DFT results

Ti3S3Se2Te (space group P3m1, no. 156) was studied in optPBE-vdW (remark: doubtful: it includes the strain energy of another functional's geometry), where its ΔE_f equals -1.10 eV per atom.
Within GAM, cubic perovskite BaSiO3 (remark: doubtful) is found to have a hole eff. mass (directional harmonic avg.) of 0.994 mₑ.
Hf3PdCoAgAl3 (space group P-6, no. 174) (at the lattice parameters of Hf3PdCoCuAl3) was studied in BEEF-vdW, where its near-Fermi-level density of states (DOS, window half-width ≈ 0.2 eV) equals 0.430 states/eV per atom.
Within r2SCAN+D3(BJ), C2H12Ga2N2 (space group P21/c, no. 14) (shear strain of +0.75% between the [001] and [010] directions) is found to have an E_strain of 0.064 meV atom⁻¹ and a shear component of the stress tensor of 0.034 GPa.
Within r²SCAN, Pt3ZnPbSb (space group Cm, no. 8) is found to have a near-Fermi-level density of states (DOS, window half-width ≈ 0.4 eV) of 0.348 states/eV per atom and an energy relative to the Amm2 ordering of -8.968 meV atom⁻¹.
Experimentally, FeSi2 (Cmce) at ambient pressure has a hole mass of 0.9 m_e (multi-band fit to Udono's measured conductivity). Within GGA-PBEsol, FeSi2 (space group Cmce) (at 6 GPa) (remark: doubtful) is found to have a hole eff. mass (directional harmonic avg.) of 0.261 mₑ.
Within GGA-PBEsol, Fe5Zn4Si (space group P4/mmm) is found to have a near-Fermi-level density of states (DOS, window half-width ≈ 0.2 eV) of 0.778 states/eV per atom, a spin polarization near E_F of -62.54 % and a highest spin magnetic moment among all atomic sites of 2.364 μB.
Co3PdPt2 (space group Amm2, no. 38) (ferromagnetically ordered) was studied in HSE, where its theoretical E_gap equals 0.00 eV.